Calculations on Mn7F16 in #12 with r²SCAN+U yield a magnetization M of 1.00 μB/atom.

Calculations on Lu7Bi8MnO32 in #5 with B3LYP (remark: the magnetic order is undecided) yield a magnetization M of 0.08 μB/atom.

Calculations on PdSc16W15N48 in #1 with DFT (r2SCAN) yield a magnetization M of 0.00 μB/atom.

Calculations on NbPt3 in #59 with r²SCAN+rVV10 yield a magnetization M of 0.00 μB/atom.

With r²SCAN+U+rVV10, we obtain for CoWTeO6 in #18 a magnetization M of 0.00 μB/atom.

Calculations on UPt2Ga in #194 with DFT (r2SCAN) yield a magnetization M of 0.00 μB/atom.

With DFT (r2SCAN), we obtain for Ti7Nb8C16Bi in #2 a magnetization M of 0.00 μB/atom.

Calculations on CuGa5O8 in #216 with r²SCANh yield a magnetization M of 0.00 μB/atom.

Calculations on LiBaAs in #187 with r²SCAN+rVV10 yield a magnetization M of 0.00 μB/atom.

With DFT (r2SCAN), we obtain for PbTi2O5 in #59 a magnetization M of 0.00 μB/atom.

With DFT (r2SCAN), we obtain for Tm5ZrIr6 in #65 (remark: 4f moments left out) a magnetization M of 0.00 μB/atom.

With DFT (PBEsol), we obtain for AlB2-type NbB2 in P6/mmm a magnetization M of 0.00 μB/atom.

Calculations on Fe9Ga7O24 in P1 with r²SCAN+U yield a magnetization M of 0.00 μB/atom.

Calculations on BiGaTeO6 in #150 with DFT (r2SCAN) yield a magnetization M of 0.00 μB/atom.

Calculations on DyCu4Al8 in I4/mmm with DFT (r2SCAN) (remark: 4f moments left out) yield a magnetization M of 0.00 μB/atom.

With hybrid DFT (HSE06), we obtain for KY4Cu3W8O32 in #5 a magnetization M of 0.00 μB/atom.

With DFT (r2SCAN), we obtain for Sr2Y2O5 in #12 a magnetization M of 0.00 μB/atom.

Calculations on BiInSe3 in R3m with r²SCAN+rVV10 yield a magnetization M of 0.00 μB/atom.

Calculations on Ba4Sc3O10 in #139 with DFT (r2SCAN) (remark: the magnetic order is undecided) yield a magnetization M of 0.18 μB/atom.

Calculations on Cd2ZnTe2Se in #44 with DFT (r2SCAN) yield a magnetization M of 0.00 μB/atom.

Calculations on Na3OBr in Pm-3m with r²SCAN+rVV10 yield a magnetization M of 0.00 μB/atom.

With HSE06+D3, we obtain for Sb2S6O21 in #2 a magnetization M of 0.00 μB/atom.

With r²SCAN+rVV10, we obtain for Cd2Ga2Se5 in R3m a magnetization M of 0.00 μB/atom.

Calculations on NdGaSi in #109 with r²SCAN+rVV10 (remark: 4f moments left out) yield a magnetization M of 0.00 μB/atom. In experiments on NdGaSi (tetragonal alpha-ThSi2 type, Ga/Si disordered, I41/amd), the saturation moment per atom is 0.9667 μB (single crystal, 2 K, VSM magnetisation).

With r²SCAN+rVV10, we obtain for SrZn(CO3)2 in #148 a magnetization M of 0.00 μB/atom.

With DFT (r2SCAN), we obtain for SrZrTeO6 in #149 a magnetization M of 0.00 μB/atom.

Calculations on TbMoB4 in #55 with hybrid DFT (HSE06) (remark: 4f moments left out) yield a magnetization M of 0.00 μB/atom.

With DFT (r2SCAN), we obtain for Rb3NaPb4 in Cmcm a magnetization M of 0.00 μB/atom.

With DFT (r2SCAN), we obtain for orthorhombic calcium hafnate in #62 a magnetization M of 0.00 μB/atom.

With r²SCAN+U, we obtain for Bi16ZnNi7O48 in C2/m (remark: the magnetic order is undecided) a magnetization M of 0.03 μB/atom.

With DFT (r2SCAN), we obtain for Ir3Cu in #123 a magnetization M of 0.00 μB/atom.

With DFT (r2SCAN), we obtain for La3Cu9Al2 in Immm a magnetization M of 0.00 μB/atom.